DFT results

At the r²SCAN level, the orthorhombic F₂Pb (001) surface (7.6 Å slab) shows an E_vac − E_CBM of 1.7 eV.
At the HSE06@PBE level, S substituting for Cl (next to 1 Mg and 2 Zn) in a sheet of Mg2ZnCl6 (1 in 18) (remark: doubtful) shows an E_vac − E_CBM of 6.4 eV.
According to GGA-PBE, a sheet of PbBr2 [R-3m] (1 layer) has an E_vac − E_CBM of 4.4 eV.
According to HSE06@PBE, a free-standing 2D crystal of rhombohedral BiSbSe₂Te [R3m, rhombohedral] (1 monolayer) has an E_vac − E_CBM of 4.5 eV.
According to PBE0@PBE, the wurtzite CdTe (101̄0) surface [P6₃mc, hexagonal] (15.9 Å slab) has an E_vac − E_CBM of 3.6 eV. When CdTe (F-43m) is measured, the electron affinity is 4.28 eV.
According to GGA-PBE, the pyrite-type S₂Zn (001) surface (9.0 Å slab) has an E_vac − E_CBM of 3.8 eV.
According to PBEsol+D3(BJ), a free-standing 2D crystal of As₂S₅Sb₂Se (remark: doubtful) has an E_vac − E_CBM of 4.6 eV.
According to HSE06@PBE, a (11-20) film of KYF4 (about 8 Å thick (on the ordered crystal's own axes), with Na for the outermost K) has an E_vac − E_CBM of 1.2 eV.
According to HSE06@PBE, the theta-Al₂O₃ (100) surface (17.4 Å slab) has an E_vac − E_CBM of 2.2 eV. Experimentally, Al2O3 (amorphous) has an electron affinity of 3 eV.
According to GGA-PBEsol, a free-standing 2D crystal of ordered SnS₁.₂₅Se₀.₇₅ (remark: doubtful) has an E_vac − E_CBM of 5.2 eV.
At the GGA-PBEsol level, the zinc-blende HgSe (110) surface [F4̄3m, cubic] (17.4 Å slab) shows an E_vac − E_CBM of 5.2 eV.
At the DFT-LDA level, the trigonal SSe₂Zn₃ (112̄0) surface [P3m1, trigonal] (8.0 Å slab) shows an E_vac − E_CBM of 4.0 eV.
According to HSE06@PBE, the (010) surface of Ag2Se [Cmcm] (15.5 Å film) has an E_vac − E_CBM of 4.2 eV.
At the HSE03 level, the tetragonal ordered Mg₀.₈Cd₀.₂S (100) surface [I4̄m2, tetragonal] (4.0 Å slab) shows an E_vac − E_CBM of 3.1 eV.
At the AM05 level, the diamond cubic Sn (110) surface (hydrogen-terminated film, 11.8 Å thick) shows an E_vac − E_CBM of 4.1 eV.
According to GGA-PBE, the trigonal As₂GaIn₂Sb (112̄0) surface [P3m1, trigonal] (6.6 Å slab) has an E_vac − E_CBM of 4.4 eV.